First-principles data

Zn$_4$Se$_3$Te (Cm, no. 8); TPSS (remark: doubtful: it includes the strain energy of another functional's geometry); formation energy -0.59 eV/atom
Be$_2$SnGeP$_4$ (I-4, no. 82); PET-OMat-S+D3(BJ) (machine-learned potential) (remark: without LO-TO splitting); highest zone-center phonon 632 cm-1
BaGa$_2$SiSe$_6$ (P1, no. 1); r2SCAN; formation energy -1.06 eV/atom
CaMgZn2Al (I-4m2), -0.75% biaxial strain in the (001) plane; PET-OMat-S (machine-learned potential) (remark: without LO-TO splitting); highest zone-center phonon 273 cm-1
Rb$_3$InH$_6$ (Fm-3m, no. 225); PBEsol; elastic constant C44 0.74 GPa; Poisson's ratio (Hill average) 0.411
BeMg$_4$Se$_5$ (I-4, no. 82); HSE06; calculated smallest direct gap 3.748 eV
rubidium hexafluorotungstate(V) (R-3, no. 148), lattice parameters set to RbCrF$_6$ values; PET-OMat-S (machine-learned potential) (remark: without LO-TO splitting); highest zone-center phonon 640 cm-1
Tl$_2$SCl$_6$ (Immm, no. 71); r2SCAN; formation energy -0.70 eV/atom
VRh (P2/m, no. 10), (001)-plane biaxial strain: +2%, cell clamped out of plane; WC; calculated band gap 0.00 eV
WPd$_2$ (Immm, no. 71), under biaxial strain of +3% in the (001) plane; AM05; volume 15.0 Å³/atom
Na$_2$HgSiTe$_4$ (I-42m, no. 121); HSE06 (remark: without LO-TO splitting); highest zone-center phonon 375 cm-1
MnGa2Se4 (I-4); PBEsol+DMFT; largest lasting moment of a d shell in the paramagnet 4.758 μB; largest instantaneous moment of a d shell 4.784 μB
CdI2-type silicon disulfide; r2SCAN+rVV10; volume 18.3 Å³/atom [experiment: SiS2 (I-42d): volume = 21.34 Å³/atom (diffraction)]
Zr3Ru6Sn2Ge (Immm); HSE06; calculated band gap 0.52 eV
Mg$_2$SO (Cmmm, no. 65); SCAN+rVV10; formation energy -2.24 eV/atom
LaCd$_3$Al$_2$ (P6/mmm, no. 191); HSE06; calculated band gap 0.00 eV